Computed values

| crystal | symmetry | system | measured | method | remark | highest-frequency Γ mode without LO–TO splitting [cm^-1] |
|---|---|---|---|---|---|---|
| calcite CaCO3 | R-3c | at 4 GPa | CaCO3 (calcite, R-3c): highest zone-centre phonon 1440 cm⁻¹ (powder, film, micro-Raman) | GGA-PBEsol | without LO-TO splitting | 1455 |
| InBPSb | P3m1, no. 156 | - | - | PET-OMat-S (machine-learned potential) | without LO-TO splitting | 757 |
| NbReMo2Se8 | Imm2, no. 44 | - | - | optB88-vdW | without LO-TO splitting | 335 |
| Zr2MoNb2N5 | R3m, no. 160 | - | - | PET-OMAD-S (machine-learned potential) | without LO-TO splitting | 572 |
| Ge3N4 | P31c, no. 159 | pressurized to 16 GPa | Ge3N4 (Fd-3m) at ambient pressure: highest zone-centre phonon 854 cm⁻¹ (polycrystal, Raman) | GGA-PBEsol | without LO-TO splitting | 955 |
| rock salt YAs | Fm-3m, no. 225 | - | - | rSCAN | without LO-TO splitting | 177 |
| CaCl2 | Fm-3m, no. 225 | - | - | GGA-PBEsol | without LO-TO splitting | 194 |
| ordered Sn0.2Ge0.4Si0.4 | Cm, no. 8 | - | - | GFN1-xTB (tight binding) | without LO-TO splitting | 433 |
| ordered Sc0.5Al0.25Ga0.25N | Pm, no. 6 | - | - | SevenNet-l3i5 (machine-learned potential) | without LO-TO splitting | 686 |
| chalcopyrite AgAlSe2 | I-42d | -4.5% biaxial strain in the (100) plane | - | GGA-PBE | without LO-TO splitting | 361 |
| NiTiSb | F-43m, no. 216 | - | - | PET-OMat-S (machine-learned potential) | without LO-TO splitting | 223 |
| Sr2AlSbO6 | Fm-3m | +1.5% uniaxial strain along [110] | - | GGA-PBE | without LO-TO splitting | 771 |